## Sc2V2IrCu [P4/mmm]
SevenNet-l3i5 (machine-learned potential) results
heat of formation: -0.17 eV/atom

## Ba$_{3}$SrZr$_{2}$Nb$_{2}$O$_{12}$ [I4mm], +1% [001] uniaxial strain
PET-OMAD-S (machine-learned potential) results
strain energy per atom: 1.208 meV atom⁻¹
σ$_{uniaxial}$ (tensile > 0): 2.750 GPa

## ZrPtS$_{2}$Se$_{2}$ [P3m1]
HSE06@PBE results
calculated minimum direct energy gap: 1.813 eV

## intermetallic CsMgBi [P4/nmm]
DFT (LDA) results
bulk modulus B$_{0}$: 22 GPa

## α-quartz silicon(IV) oxide [P3$_{2}$21], -1.2% [0001] uniaxial strain
PBE+D4 results
calculated minimum direct energy gap: 6.097 eV
observed: unstrained SiO2 (P42/mnm): optical gap = 8.75 eV (single crystal, 290 K, optical absorption threshold)

## strontium hafnium tin oxide (Sr$_{3}$Hf$_{2}$SnO$_{9}$) [P$\bar{3}$m1], -1.6% isotropic strain within the (0001) plane
DFT-PBEsol results
lattice strain Δd/d$_{0}$ of the (0001) planes: 1.365 %

## calcium copper manganese fluoride (CaCuMnF$_{6}$) [P$\bar{3}$1c]
PBE+U results
largest local magnetic moment (spin contribution): 4.640 μB

## titanium zirconium sulfide (TiZrS$_{4}$) [P$\bar{3}$m1]
r²SCAN+D3(BJ) results
cell volume per atom: 20.9 Å^3/atom

## potassium tantalum niobium sulfide (K$_{2}$TaNbS$_{6}$) [Fm$\bar{3}$m]
PET-MAD-S 1.6+D3(BJ) (machine-learned potential) results
cell volume per atom: 22.6 Å^3/atom

## NaAu2 [Fd-3m], at 2.5 GPa
DFT-PBEsol results
bulk modulus B$_{0}$: 100 GPa

## CdZnS2 [Ima2], -4.5% biaxial strain in the (100) plane
DFT-PBE results
m$_{h}$* (harmonic average over directions): 0.481 mₑ
strain energy per atom: 31.29 meV atom⁻¹
mean biaxial stress (tension positive): -4.629 GPa

## Sr2TiSnO6 [I4/m]
DFT-PBE results
lowest zone-centre optic mode frequency (negative when imaginary): -41.50 cm^-1
relative permittivity ε$_{r}$ (electronic contribution, averaged over directions): 5.000
directionally averaged long-wavelength refractive index: 2.236
birefringence n$_{∥}$ − n$_{⊥}$ relative to the optic axis: 0.017

## Pd$_{3}$Ni$_{3}$GeSi$_{2}$ [P$\bar{6}$], under 4 GPa pressure
SevenNet-l3i5 (machine-learned potential) results
cell volume per atom: 12.8 Å^3/atom

## magnesium zinc tungsten oxide (MgZnW$_{2}$O$_{8}$) [P2]
DFT-PBEsol results
remark: doubtful: it includes the strain energy of another functional's geometry
heat of formation: -2.23 eV/atom

## Sn$_{3}$GeO$_{8}$ [Cmmm]
rigid-ion Morse (force field) results
remark: without LO-TO splitting
highest-frequency Γ mode without LO–TO splitting: 890 cm^-1

## Ni4AgCuSn2 [P4/mmm], +1% uniaxial strain along [100]
DFT-PBEsol results
cell length c: 6.175 angstrom
density: 9.916 g cm⁻³
average nearest-neighbor distance: 2.573 angstrom
min. Ag–1NN distance: 2.648 angstrom
maximum first-shell bond length around silver: 3.088 angstrom
strain averaged over the two transverse directions: -0.492 %

## BaSi2 [P6/mmm]
DFT (LDA) results
cell volume per atom: 23.9 Å^3/atom
observed: volume = 26.87 Å³/atom (diffraction)

## hafnium tin selenide (HfSnSe$_{4}$) [P4/mmm], under 1 GPa pressure
DFT-r2SCAN results
cell volume per atom: 24.3 Å^3/atom

## Ni$_{6}$GeSi [P4/mmm]
DFT-PBE results
remark: doubtful
DOS within ~0.2 eV of E$_{F}$: 0.470 states/eV per atom

## Pb$_{4}$S$_{2}$SeTe [P2/m], -0.5% isotropic strain within the (001) plane
DFT-PBE results
length of lattice vector a: 7.555 angstrom
lattice constant b: 4.363 angstrom
cell length c: 7.630 angstrom
density: 7.692 g cm⁻³
average nearest-neighbor distance: 3.045 angstrom
min. Pb–1NN distance: 2.992 angstrom

## scandium lead tin oxide (Sc$_{2}$PbSnO$_{6}$) [R$\bar{3}$]
DFT-PBE results
calculated minimum direct energy gap: 3.296 eV

## Al$_{2}$PAs [P$\bar{4}$m2]
r²SCAN+D3(BJ) results
cell volume per atom: 21.5 Å^3/atom

## Pb3ZrTi2O9 [Cmmm], at 4 GPa
MACE-MPA-0 (machine-learned potential) results
cell volume per atom: 13.1 Å^3/atom

## MgZn3Se4 [P3m1]
DFT-PBEsol results
static k value: 9.5